First-principles data

Calculations on HfMoS5 (I4mm) with DFT (PBE) yield a volume per atom of 35.1 Å3/atom.

Calculations on ZrWO5 (#107) with CHGNet 0.3.0 (machine-learned potential) (remark: without LO-TO splitting) yield an ω_max(Γ) of 967 1/cm.

Calculations on CsAu3AsCl (#156) (in the unit cell of CsAu3PCl) with DFT (PBE) yield an average nearest-neighbor distance of 2.659 angstrom and a mean bond length between the As site and its 3 nearest neighbours of 2.414 angstrom.

Calculations on Hf3MoN2 (#38) (+2.4% [001] uniaxial strain) with DFT (PBEsol) yield a volume per atom of 14.4 Å3/atom.

With DFT (r2SCAN), we obtain for TiCl4 (#13) (in the unit cell of HfCl4) a calculated direct gap E_g,dir of 2.769 eV.

Calculations on MnP-type FeP (-3% equibiaxial strain in (010)) with r2SCAN+rVV10 yield a largest local spin magnetic moment μ_spin of 1.093 μ_B. As measured, unstrained FeP (MnP type, Pnma) has an ordered moment of 0.41 μB (for Fe, double-helix order).

Calculations on WSnTe4 (#187) with DFT (r2SCAN) yield a near-Fermi-level density of states (DOS, window half-width ≈ 0.2 eV) of 0.349 states/eV per atom.

Calculations on Nb2O5 (#55) (+0.5% [010] uniaxial strain) with DFT (PBEsol) yield a wavenumber of the lowest-lying optical phonon at the Brillouin zone centre (negative if imaginary) of 50.51 1/cm, an average high-frequency dielectric constant of 4.428 and an isotropically averaged refractive index n(λ → ∞) of 2.104. Measurements on unstrained Nb2O5 (B, C2/c) find a refractive index of 2.64 (at 632.8 nm).

With SevenNet-l3i5 (machine-learned potential), we obtain for BaFe2SnO6 (#123) (1.5 GPa) a volume per atom of 12.1 Å3/atom.

Calculations on LaScO3 (#156) (12 GPa) with hybrid DFT (HSE06) (remark: doubtful: the step to a band edge, which was taken from another method's bands, may not hold here) yield a calculated direct gap E_g,dir of 5.670 eV. In experiments on LaScO3 (Pnma) at ambient pressure, the band gap is 6.0 eV (onset of optical conductivity).

Calculations on Mg3Cd4SeTe6 (#8) with PET-OMat-S (machine-learned potential) yield a bulk modulus of 35 GPa.

With DFT (PBEsol), we obtain for RhPtAl2 (P4/mmm) a near-Fermi-level density of states (DOS, window half-width ≈ 0.2 eV) of 0.400 states/eV per atom and a mean magnitude of the group velocity on the Fermi surface of 5.910 10⁵ m/s.

Calculations on CdAs2 (#98) with MS2 yield a calculated direct gap E_g,dir of 1.117 eV.

With DFT (PBE), we obtain for Ga6AlP7 (#160) (+3% [11-20] uniaxial strain) an avg. transverse strain ε_T of -0.660 %.

Calculations on orthorhombic TiNiSi (#62) (+2% equibiaxial strain in (001)) with rev-vdW-DF2 yield a near-Fermi-level density of states (DOS, window half-width ≈ 0.4 eV) of 0.578 states/eV per atom.

Calculations on Mg2ZnO3 (#164) (+1.6% [0001] uniaxial strain) with AM05+U yield a wavenumber of the lowest-lying optical phonon at the Brillouin zone centre (negative if imaginary) of 137.6 1/cm, an average high-frequency dielectric constant of 3.590, an isotropically averaged refractive index n(λ → ∞) of 1.895 and a birefringence n_∥ − n_⊥ relative to the optic axis of -0.009.

With DFT (LDA), we obtain for Co (Fm-3m) a total magnetic moment per atom of 1.55 μB per atom. When it is measured, the saturation moment per atom is 1.7 μB (close-packed cubic).

Calculations on MnN (#186) (-1% equibiaxial strain in (0001)) with DFT (PBEsol) yield a lattice strain Δd/d_0 of the (0001) planes of 1.099 %.

Calculations on CdZnSSe (#160) with DFT (PBE) yield a formation energy of -0.68 eV atom⁻¹.

Calculations on TiPbCSn (#156) with DFT (PBE) yield a volume per atom of 21.4 Å3/atom.

With DFT (PBEsol), we obtain for Al3As2Sb (#156) (-0.75% [1-100] uniaxial strain) a calculated energy gap of 0.33 eV.

With DFT (r2SCAN), we obtain for Nb2W3C2N3 (#187) (+2% equibiaxial strain in (0001)) a volume per atom of 11.0 Å3/atom.

With DFT (PBEsol), we obtain for Sn3Ge3N8 (#6) (-0.75% equibiaxial strain in (001)) an E_strain of 0.997 meV/atom and a half-trace of the in-plane stress tensor (compression negative) of -1.372 GPa.

With HSE06+D3(BJ), we obtain for La2TaSbO8 (#8) (-1% equibiaxial strain in (010)) a calculated energy gap of 4.94 eV.